DFT results

the TiZrSr2O6(100) surface (space group I4/m) (11.2 Å thick layer) was studied in DFT (PBEsol), where its E_vac − E_VBM equals 6.18 eV.

The (10-10) surface of Cu2Al3 (space group P-3m1) (3.6 Å film) was studied in DFT-LDA (remark: doubtful: it includes the strain energy of another functional's geometry), where its surface energy σ equals 1.77 J/m^2.

AgLiF2 (space group P4/mmm) was studied in DFT (PBEsol), where its mass density equals 5.519 g cm⁻³, its nearest-neighbor distance averaged over all atoms equals 2.462 Å, its mean bond length at the Ag site for 8-fold coordination equals 2.462 Å and its mean bond length at the Li site for 8-fold coordination equals 2.462 Å.

NiCo3Si8 (space group I4/mmm) was studied in AM05, where its density of states within about 0.4 eV of the Fermi energy equals 0.272 states/eV per atom.

Zn on the In site (next to 1 In and 3 S) in In2SeS (space group P-6m2) (doped with 6.25% zinc) was studied in RPBE+D3+U (remark: doubtful: the moment doesn't fit the electron count, so bands are partly filled on this k-mesh), where its total magnetization of the cell equals 0.557 Bohr magnetons and its largest single-site spin moment (m_max) equals 0.031 Bohr magnetons.

Within DFT (PBEsol), γ-TiCu (space group P4/nmm) is found to have a mean atomic volume of 13.8 Å³/atom. As measured, TiCu (P4/nmm) has a volume of 14.22 Å³/atom (diffraction).

P on the O site (site 8 of 8) in ZrHf3O8 (space group P1) (on 1 of 16 sublattice sites) was studied in DFT (PBE), where its computed largest energy gap near the Fermi level equals 1.695 eV and its computed E_gap (HOMO-LUMO) equals 0.572 eV.

Si5C3Sn2 (space group Cm) was studied in r2SCAN meta-GGA, where its mass density equals 4.336 g cm⁻³, its nearest-neighbor distance averaged over all atoms equals 2.020 Å, its lattice parameter a equals 13.10 Å, its unit-cell parameter b equals 3.165 Å, its c-axis length equals 9.420 Å and its conventional-cell β equals 125.8 degrees.